Calculated properties

1. NiPtO3 (space group No. 148): MACE-MPA-0 (machine-learned potential) (remark: without LO-TO splitting) top zone-centre optical mode 619 cm-1
2. C2H2N2S (space group Pnma): r²SCAN+D3(BJ) (remark: without LO-TO splitting) top zone-centre optical mode 3493 cm-1
3. TiIrCo4 (space group F-43m), +1.2% uniaxial strain along [001]: DFT (PBEsol) atomic volume 11.8 Å³/atom
4. W3MoSi8 (space group No. 65), (010) biaxial strain, ε = +2.4%: r2SCAN meta-GGA a-axis lattice constant 6.581 Å, cell length b 15.50 Å, c 3.287 Å, ρ_calc 8.639 g/cm^3, mean nearest-neighbour (NN) spacing 2.567 Å, shortest Si–neighbor distance in the first coordination shell 2.547 Å
5. B2 strontium monoselenide: WC me* 0.39 m₀
6. SrCuBi (space group P-6m2): HSE06 hybrid DFT bulk modulus K 43 GPa
7. Pb2Sn2S3Te (space group No. 8): r²SCAN0 (remark: doubtful) theoretical Eg 0.84 eV
8. Nb3Au2 (space group No. 139), +1.5% [001] uniaxial strain: r2SCAN meta-GGA a-axis lattice constant 3.383 Å, c 15.51 Å, ρ_calc 12.58 g/cm^3, mean nearest-neighbour (NN) spacing 2.844 Å, shortest Au–neighbor distance in the first coordination shell 2.844 Å, longest center-to-vertex distance in the Au coordination polyhedron 3.383 Å; vs measured: unstrained Nb3Au2 (I4/mmm): a = 3.38, c = 15.18 Å (diffraction)
9. carbon dioxide-III, (010) biaxial strain, ε = +2.25%: DD-RSH-CAM theoretical lowest direct bandgap 12.95 eV
10. Sr2Cd3GaSn4 (space group No. 115): DFT (PBEsol) atomic volume 27.3 Å³/atom
11. Hg2SnSiP4 (space group No. 5): evGW0@r²SCAN theoretical Eg 1.16 eV
12. Ni2Cu3Au3 (space group P2/m): MACE-MPA-0 (machine-learned potential) lowest zone-center optical phonon frequency (negative if imaginary) 18.90 cm-1
13. Ni2CuAl4 (space group No. 160): BEEF-vdW atomic volume 13.7 Å³/atom
14. MgNi2TaO6 (space group No. 146): PBEsol+DMFT largest local d moment surviving at long times in the paramagnet 1.419 μB, maximum instantaneous local moment of a d shell 1.699 μB, mass enhancement m*/m 5.288
15. Ca2MgNi4Sn3 (space group No. 115): LAK (remark: doubtful: it includes the strain energy of another functional's geometry) formation energy from the elements -0.22 eV atom⁻¹
16. IrCo4Al5 (space group No. 123): HSEsol atomic volume 11.4 Å³/atom
17. MgCd6S7 (space group No. 160), (0001) biaxial strain, ε = +0.75%: HSE06 hybrid DFT theoretical lowest direct bandgap 2.347 eV, strain energy Es 0.571 meV per atom, avg. in-plane stress (+ = tension) 0.725 GPa
18. SrIn2O4 (space group Ama2), +0.75% biaxial strain in the (001) plane: r2SCAN meta-GGA atomic volume 17.8 Å³/atom; vs measured: unstrained SrIn2O4 (Pnma): volume 13.10 Å³/atom (diffraction)
19. TiNb3C3 (space group R3m): PET-MAD-S 1.6 (machine-learned potential) (remark: without LO-TO splitting) top zone-centre optical mode 654 cm-1
20. In4GaP5 (space group R-3m), on the lattice of In4GaAs5: DFT (PBEsol) (remark: doubtful) electronic density of states near the Fermi level (within about 0.2 eV) 0.555 states/eV per atom
21. Li2BaCrO4 (space group No. 121), 90° spin-spiral state: DFT (PBEsol) maximum site-projected spin moment 1.433 μB, relative energy (ferromagnetic start = 0) -0.396 meV per Cr atom
22. Mg2ZnCdO4 (space group No. 12): MACE-MPA-0 (machine-learned potential) bulk modulus K 142 GPa
23. CoIrNi2Cu2 (space group No. 12): DFT (PBEsol) atomic volume 11.5 Å³/atom
24. rock-salt yttrium monoantimonide (space group No. 225): AM05+SOC theoretical Eg 0.00 eV